Simulation summary

* Al1 As4 B1 Ga2 in R3m: r²SCAN lattice parameter a 3.865 angstrom, unit-cell parameter c 38.10 angstrom
* Pt4S4Se3Te in Pm: r2SCAN+D3(BJ) lattice parameter a 6.377 angstrom, unit cell dimension b 3.685 angstrom, unit-cell parameter c 10.22 angstrom
* Au2 Si2 Y1 in I4/mmm: r²SCAN lattice parameter a 4.248 angstrom, unit-cell parameter c 10.18 angstrom; vs measured: a = 4.23, c = 10.18 Å (ThCr2Si2 type, X-ray powder diffraction)
* B2 VRu, Mn replacing vanadium (Mn$_\text{V}$), 12.5% Mn-doped: r²SCAN (remark: doubtful: the cells may be in different spin or electronic states, so their differences needn't come from the stated change) lattice parameter a 2.995 angstrom, ⟨d$_{NN}$⟩ (dopant site, 8-fold coordination) 2.613 angstrom, relative change in volume per atom 0.910 %
* Au1 Ta2 in Fmmm: r²SCAN lattice parameter a 3.660 angstrom, unit cell dimension b 4.292 angstrom, unit-cell parameter c 13.41 angstrom
* thallium tin trichloride (TlSnCl$_{3}$) in R3c: GGA-PBEsol lattice parameter a 7.899 angstrom, unit-cell parameter c 17.41 angstrom
* C8 Hf2 Nb3 Ta3 in C2/m, Zr replacing Hf (ZrHf), 1 of 4 replaced: r²SCAN lattice parameter a 11.05 angstrom, unit cell dimension b 6.378 angstrom, unit-cell parameter c 6.393 angstrom, ⟨d$_{NN}$⟩ (dopant site, 6-fold coordination) 2.289 angstrom, relative change in volume per atom 0.269 %
* holmium dodecaboride (HoB$_{12}$) in Fm$\bar{3}$m: GGA-PBEsol lattice parameter a 7.432 angstrom, crystal density 4.767 g/cm³, average nearest-neighbor distance ⟨d$_{NN}$⟩ 1.786 angstrom, separation of the closest pair of atoms 1.705 angstrom; vs measured: a = 7.492 Å (cubic dodecaboride), density 4.655 g/cm³ (UB12 type, powder, X-ray density)
* La1 O6 Os1 Rb2 in Fm$\bar{3}$m, Ba replacing La (BaLa), 1 of 4 replaced: r²SCAN lattice parameter a 8.642 angstrom, ⟨d$_{NN}$⟩ (dopant site, 6-fold coordination) 2.512 angstrom, relative change in volume per atom 2.634 %
* As2 Cs1 Li4 Rb1 in Pmm2, Mg replacing Li (MgLi) (site 1 of 2), 1 of 16 replaced: r²SCAN lattice parameter a 4.465 angstrom, unit cell dimension b 7.089 angstrom, unit-cell parameter c 6.783 angstrom, ⟨d$_{NN}$⟩ (dopant site, 6-fold coordination) 2.699 angstrom, relative change in volume per atom 3.211 %
* ordered Cu$_{2}$Te$_{0.5}$Se$_{2.5}$ in Pmmn, S replacing Se (SSe) (next to 4 Cu), 1 of 20 replaced: r²SCAN lattice parameter a 7.709 angstrom, unit cell dimension b 8.256 angstrom, unit-cell parameter c 6.533 angstrom, ⟨d$_{NN}$⟩ (dopant site, 4-fold coordination) 2.271 angstrom, relative change in volume per atom -0.839 %
* Cd7S6Se in R3m, Zn substituting for Cd (site 1 of 7), 1 in 21: r²SCAN lattice parameter a 4.163 angstrom, unit-cell parameter c 71.48 angstrom, ⟨d$_{NN}$⟩ (dopant site, 4-fold coordination) 2.375 angstrom, relative change in volume per atom -1.202 %
* Y3InN in Pm-3m: r²SCAN lattice parameter a 4.810 angstrom, crystal density 5.902 g/cm³, average nearest-neighbor distance ⟨d$_{NN}$⟩ 2.604 angstrom, average distance between Y and its 2 nearest neighbours 2.405 angstrom
* As2 In3 P1 in P3m1: r²SCAN lattice parameter a 4.262 angstrom, unit-cell parameter c 21.02 angstrom
* 8H-zinc sulphide, I replacing S (IS) (site 4 of 4), 12.5% I-doped: r²SCAN lattice parameter a 3.836 angstrom, unit-cell parameter c 26.43 angstrom, ⟨d$_{NN}$⟩ (dopant site, 4-fold coordination) 2.892 angstrom, relative change in volume per atom 7.587 %
* P3 Pd3 Sr2 in Immm, Y replacing Sr (YSr) (next to 6 P and 8 Pd), 1 of 8 replaced: r²SCAN lattice parameter a 4.188 angstrom, unit cell dimension b 4.206 angstrom, unit-cell parameter c 34.33 angstrom, ⟨d$_{NN}$⟩ (dopant site, 14-fold coordination) 3.188 angstrom, relative change in volume per atom -1.230 %
* ilmenite-type ZnSnO3 in R-3, Ag substituting for Sn, 1 in 8: r²SCAN lattice parameter a 5.294 angstrom, unit-cell parameter c 14.06 angstrom, ⟨d$_{NN}$⟩ (dopant site, 6-fold coordination) 2.113 angstrom, relative change in volume per atom -0.240 %
* YbAs in Fm-3m: r²SCAN (remark: doubtful) lattice parameter a 5.774 angstrom; vs measured: a = 5.698 Å (NaCl type)
* Br4 Li2 Mn1 in Cmmm, Zn replacing Li (ZnLi), 1 of 8 replaced: r²SCAN lattice parameter a 7.871 angstrom, unit cell dimension b 11.11 angstrom, unit-cell parameter c 3.891 angstrom, ⟨d$_{NN}$⟩ (dopant site, 6-fold coordination) 2.850 angstrom, relative change in volume per atom 2.078 %
* Mo1 S5 Se1 Ta2 in Cm: r2SCAN+D3(BJ) lattice parameter a 5.718 angstrom, unit cell dimension b 9.878 angstrom, unit-cell parameter c 6.416 angstrom, crystal density 6.687 g/cm³, average nearest-neighbor distance ⟨d$_{NN}$⟩ 2.442 angstrom, angle β between the conventional lattice vectors a and c 107.2 °
* Pt2 Sn3 in P6$_{3}$/mmc, Ni replacing Sn (NiSn) (10-fold site), 16.7% Ni-doped: GGA-PBEsol lattice parameter a 4.199 angstrom, unit-cell parameter c 13.24 angstrom, ⟨d$_{NN}$⟩ (dopant site, 10-fold coordination) 2.905 angstrom, relative change in volume per atom -5.325 %
* Rh2 Si1 in Pnma: r²SCAN lattice parameter a 5.453 angstrom, unit cell dimension b 3.922 angstrom, unit-cell parameter c 7.368 angstrom, crystal density 9.859 g/cm³, average nearest-neighbor distance ⟨d$_{NN}$⟩ 2.418 angstrom, separation of the closest pair of atoms 2.390 angstrom; vs measured: a = 5.41, b = 3.93, c = 7.38 Å (X-ray diffraction, on the paper's own axes), density 9.899 g/cm³ (PbCl2 type, X-ray density)
* body-centered tetragonal indium, Ni substitutional (NiIn), 1 of 32 replaced: GGA-PBEsol (remark: doubtful: the k-mesh, or the interpolation on it, may be too coarse) lattice parameter a 3.150 angstrom, unit-cell parameter c 5.068 angstrom
* C1 Ge3 Si2 in P3m1: r²SCAN lattice parameter a 3.687 angstrom, unit-cell parameter c 9.180 angstrom